Simulation summary

[DFT-PBEsol] PtZnIn, (110)-cut slab, ~11 Å thick, outermost In replaced by Al: calculated VBM–CBM gap = 0.00 eV
[DFT (LDA)] NbRh in P21/m, (010) surface, 11.4 Å film (remark: doubtful: it includes the strain energy of another functional's geometry): surface energy γ = 2.64 J m-2
[DFT-HSE06] (10-10)-oriented GaAl2N3 surface in #157, t_film = 4.7 Å: calculated VBM–CBM gap = 2.91 eV; vs expt.: GaAl2N3 (alloy, P63mc): band gap 4.87 eV (film, optical transmittance and reflectance)
[DFT (LDA)] MgRhIn2 in #63: electronic density of states near the Fermi level (within about 0.2 eV) = 0.361 states/eV per atom
[WC] BaGa2Al4, (110)-cut slab, around 9 Å in thickness, indices relative to the ordered structure's axes, outermost Ga exchanged for In: workfunction = 3.90 eV
[DFT-HSE06] Pt4Cu3Sn in #139, neutral v_Cu (next to 4 Cu and 8 Pt), 32 atoms per supercell: electronic density of states near the Fermi level (within about 0.4 eV) = 0.281 states/eV per atom
[r2SCAN+SOC] BaLa3Ag4 in #123, neutral La_Ba, 32 atoms per supercell: electronic density of states near the Fermi level (within about 0.4 eV) = 0.911 states/eV per atom
[DFT-PBEsol] CdSn5Te5S in #8 (remark: doubtful: the cell and its end members may not have kept one structure): mixing energy relative to CdSn5Te6 and CdSn5S6 in the C2/m structure = 16.71 meV/atom
[DFT-r2SCAN] Mn2Ge in P63/mmc, (10-10) surface, 3.6 Å film (remark: doubtful): workfunction = 4.22 eV
[MACE-MPA-0 (machine-learned potential)] Cs2KIrH6 in #225, neutral v_Cs, supercell size: 40 atoms, reference: pure elements: defect formation energy = 1.10 eV
[DFT-r2SCAN] Sc2Pd2Sn in P4/mbm, (100) surface, 15.0 Å film: electronic density of states near the Fermi level (within about 0.2 eV) = 0.479 states/eV per atom
[DFT-r2SCAN] CsCaHF2 in #123, Rb_Cs, 1 in every 8 substituted: substitution energy = 0.09 eV